Formula & Symmetry & System & Functional & Remark & Result & measured \\
\hline
LiRh$_2$Mg & Fm$\bar{3}$m & - & r²SCAN & - & N(E) within ~0.2 eV of E$_F$ 0.981 states/eV per atom; ⟨v$_F$⟩ 4.031 10⁵ m/s & - \\
ZnRh$_2$ & Fd$\bar{3}$m & - & GGA-PBEsol & - & min. optical phonon freq. at Γ (imag. as negative) -129.1 cm^-1 & - \\
Zr$_2$CrFe$_3$ & R$\bar{3}$m & - & r²SCAN & not the ground state; doubtful & density ρ 7.319 g cm⁻³; avg. NN distance r$_{NN}$ 2.668 angstrom; lattice constant a 5.043 angstrom; unit-cell edge length c 12.42 angstrom; Cr-site bond length averaged over the 6 nearest neighbours 2.531 angstrom & - \\
strontium pyrotantalate & Cmcm & [100]–[001] shear strain: +1.12% & RS-DDH & - & theoretical band gap 5.2 eV & unstrained Sr2Ta2O7 (Cmcm): band gap 4.6 eV \\
Mg$_3$VO$_4$ & P2/c & under biaxial strain of -3.6% in the (100) plane & HSE & - & lattice constant a 5.260 angstrom; lattice constant b 5.769 angstrom; unit-cell edge length c 4.966 angstrom; density ρ 4.362 g cm⁻³; avg. NN distance r$_{NN}$ 2.051 angstrom; smallest first-neighbour distance of magnesium 2.030 angstrom & - \\
Ag$_5$Zn & Pmmm & - & r2SCAN+SOC & - & N(E) within ~0.2 eV of E$_F$ 0.234 states/eV per atom & - \\
marcasite-type FeSe2 & Pnnm & +2% biaxial strain in the (010) plane & GLLB-SC & - & theoretical band gap 0.8 eV & unstrained FeSe2 (Pnnm): band gap 0.9 eV \\
copper aluminium ditelluride & R3m & +4.5% [1$\bar{1}$00] uniaxial strain & rev-vdW-DF2 & - & cell volume per atom 29 Å³/atom & - \\
ZrSnO$_4$ & Cmmm & pressurized to 8 GPa & DFT-LDA & - & min. optical phonon freq. at Γ (imag. as negative) 46.93 cm^-1 & - \\
BaGeO3 & R-3 & +1% biaxial strain in the (11-20) plane & r²SCAN & - & cell volume per atom 14 Å³/atom & - \\
aluminum orthoniobate & I$\bar{4}$m2 & - & MACE-MPA-0+D3(BJ) (machine-learned potential) & - & cell volume per atom 12 Å³/atom & - \\
In$_5$GaP$_6$ & P3m1 & - & GGA-PBEsol & - & m$_h$* (harmonic average over directions) 0.149 m_0; G$_{Hill}$ 33.69 GPa; Young's modulus (Voigt–Reuss–Hill average) 86.84 GPa; elastic stiffness c11 115.5 GPa; elastic stiffness c12 48.61 GPa & - \\